Calculated properties

ordered Sc0.25In0.5Al0.25N (R3m, No. 160); DD-RSH-CAM; theoretical band gap 2.9 eV
B2 TiRh (Pm-3m); MS2; theoretical band gap 0.0 eV [experiment: TiRh (phase not stated): band gap 0 eV (a metal, no gap)]
Mg2V2O7 (C2/m), -0.5% biaxial strain in the (100) plane; revM11; theoretical band gap 9.7 eV
BaSrTe2 (R3m); HSE06 hybrid DFT; theoretical band gap 2.5 eV
CdHg2S3 (I-4m2, No. 119); DFT-LDA; theoretical band gap 0.0 eV
Au2CrO2 (P-3m1), +0.5% biaxial strain in the (0001) plane; PBEsol+DMFT; theoretical band gap 0.0 eV
ordered Mg0.25Zn0.75O (P-43m, No. 215), at 8 GPa; DD-r2SCANH; theoretical band gap 4.1 eV [experiment: Mg0.25Zn0.75O (alloy, wurtzite, P63mc): band gap 3.8 eV (film, 300 K, optical absorption)]
ordered AuSeBr0.75Cl0.25 (P1, No. 1); HSE06+D3(BJ); theoretical band gap 1.0 eV
rutile magnesium fluoride; HSE06@PBE; theoretical band gap 9.3 eV [experiment: optical gap 11.8 eV (single crystal, approximate one-photon absorption edge)]
Li3BrCl2 (Imm2, No. 44); HISS; theoretical band gap 7.0 eV
α-Bi2O3 (P21/c), +1.6% biaxial strain in the (001) plane; GW (G₀W₀@PBEsol); theoretical band gap 3.1 eV [experiment: unstrained Bi2O3 (P21/c): band gap 2.8 eV (approximate)]
RbAgSe (P63/mmc, No. 194); SCAN; theoretical band gap 0.5 eV